Computed values

Q: What does HLE17 give for the (110) surface of Al2NP (Pmc21) (12.0 Å film)?
A: The calculated band gap is 2.19 eV.

Q: What does r²SCAN+rVV10 give for the (110) surface of MgSO4 (I41/amd) (4.7 Å film)?
A: The calculated band gap is 5.71 eV.

Task: estimate the r²SCAN+SOC result for the NbRhPt3(001) surface (Cmcm, no. 63) (3.9 Å thin film).
Answer: calculated band gap 0.00 eV

Task: estimate the HISS result for USb2O6 (C2/m, no. 12).
Answer: calculated band gap 3.30 eV

Task: estimate the HSE06 result for the stannite Cu2HgGeTe4(100) surface (12.3 Å thin film).
Answer: calculated band gap 0.41 eV

Task: estimate the HSEsol result for Pb2SeTe (Pmn21, no. 31).
Answer: calculated band gap 0.90 eV
When PbSe0.5Te0.5 (alloy, Fm-3m) is measured, the band gap is 0.3 eV (300 K, optical gap).

Q: What does PBEsol give for BaPbUCoO6 (F-43m, no. 216) (remark: doubtful)?
A: The calculated band gap is 0.00 eV.

Q: What does r²SCAN0 give for Au4SiO4 (P42/n, no. 86)?
A: The calculated band gap is 2.72 eV.